Relaxed structures from a DFT study of interstitial Ag in SrTiO3 (Pm-3m)

They can include metastable forms and reference structures, such as a clean host or a free molecule. Learned potentials proposed many of the starting structures, and made any amorphous part.

A periodic cell (AgO36Sr12Ti12, charge +2, net moment 1 μB), relaxed in DD-RSH-CAM with forces of up to 0.18 eV/Å left:
61
Lattice="3.9067 7.8133 3.9067 3.9067 3.9067 -7.8133 -3.9067 7.8133 -3.9067" pbc="T T T"
Ti 1.963 9.679 -9.694
O 1.907 11.713 -9.654
Ti 1.955 13.74 -9.7
Sr -0.022 11.737 -7.87
Sr 3.873 7.744 -7.809
Sr -0.003 7.784 -7.78
O 1.904 9.731 -7.832
O 1.952 13.717 -7.82
Sr 3.888 15.675 -7.814
O 3.905 9.702 -5.961
Ti -1.98 9.844 -5.955
Ti 1.94 5.853 -5.872
O 3.901 5.869 -5.879
O 1.945 7.803 -5.886
Ti 1.952 9.802 -5.897
O 2.019 11.713 -5.909
O 5.741 11.72 -5.903
O -0.001 13.581 -5.879
Ti 1.945 13.665 -5.871
Ti 5.805 13.689 -5.908
O 3.87 13.753 -5.86
O 3.858 17.537 -5.898
O 0.008 9.8 -5.844
O 1.852 15.623 -5.831
Sr 7.174 11.681 -3.957
O 1.966 1.979 -3.908
Sr 0.008 3.964 -3.933
O 1.974 5.854 -3.91
Ag -1.97 7.808 -3.917
Sr 0.607 7.84 -3.876
Sr 3.972 7.827 -3.909
O 5.74 9.746 -3.906
O 2.038 9.777 -3.928
O -1.978 9.88 -3.924
Sr -0.007 11.66 -3.927
Sr 3.813 11.695 -3.926
O 1.921 13.619 -3.92
O 5.806 13.668 -3.921
O 1.964 15.623 -2.087
O 1.895 3.899 -1.994
O -0.007 9.702 -2.003
O 1.888 11.714 -1.988
Ti 1.926 13.596 -2.041
O 3.877 13.655 -1.955
O -1.932 3.903 -1.933
Ti 1.992 5.833 -1.929
O -0.007 5.894 -1.945
O 2.037 7.802 -1.929
Ti 5.839 9.715 -1.94
Ti 1.989 9.79 -1.904
O 3.872 9.821 -1.873
O -1.923 11.716 -1.939
O 5.834 11.722 -1.947
O -0.03 13.728 -1.924
O 1.986 5.819 -0.016
Sr -0.003 7.813 -0.041
Sr 3.884 7.803 0.019
O 1.886 9.797 -0.004
O 1.943 13.55 -0.003
Ti 1.893 5.827 1.881
O 3.873 9.72 1.925

A periodic cell (AgO36Sr12Ti12, charge +1), relaxed in DD-RSH-CAM with forces of up to 0.21 eV/Å left:
61
Lattice="3.9067 7.8133 3.9067 3.9067 3.9067 -7.8133 -3.9067 7.8133 -3.9067" pbc="T T T"
O 1.96 7.792 -9.716
Ti 1.957 9.725 -9.73
Ti 1.953 13.714 -9.716
O 1.967 15.631 -9.713
O 1.929 11.704 -9.523
Sr -0.016 11.733 -7.857
Sr -0.004 7.792 -7.786
Sr 3.875 7.758 -7.818
O 1.886 9.679 -7.823
O 1.952 13.759 -7.811
Sr 3.888 15.68 -7.817
O 3.897 9.717 -5.97
O 3.903 5.841 -5.889
Ti 1.949 5.854 -5.869
O 1.961 7.791 -5.877
Ti 5.804 9.725 -5.913
Ti -1.968 9.817 -5.91
Ti 1.963 9.791 -5.924
O 1.992 11.699 -5.94
O 5.757 11.711 -5.907
O -0.003 13.604 -5.884
Ti 1.948 13.667 -5.863
O 3.869 13.726 -5.859
Ti 5.81 13.713 -5.903
O 3.865 17.565 -5.919
O -0.004 9.769 -5.825
O 1.876 15.63 -5.805
Sr 7.191 11.675 -3.952
O 1.983 2.02 -3.921
Sr 0.007 3.958 -3.922
O 1.974 5.864 -3.921
Ag -1.969 7.82 -3.912
Sr 0.59 7.842 -3.882
Sr 3.983 7.825 -3.9
O 2.045 9.762 -3.93
O 5.729 9.758 -3.909
O -1.983 10.004 -3.931
Sr -0.001 11.667 -3.916
Sr 3.803 11.702 -3.928
O 1.92 13.573 -3.935
O 5.803 13.655 -3.917
O 1.942 15.614 -2.216
O 1.907 3.911 -2.037
O -0.015 9.708 -2.014
O 1.9 11.697 -2.025
O 5.813 11.729 -1.959
Ti 1.937 13.639 -2.012
O 3.872 13.674 -1.951
Ti 1.994 5.822 -1.929
O -0.016 5.883 -1.949
O 2.018 7.798 -1.928
Ti 5.836 9.73 -1.907
Ti 1.991 9.809 -1.919
O 3.877 9.801 -1.868
O -0.031 13.716 -1.918
O 1.985 5.796 -0.018
Sr -0.001 7.822 -0.041
Sr 3.884 7.802 0.027
O 1.882 9.809 -0.006
O 1.949 13.436 -0.007
O 3.877 9.726 1.927
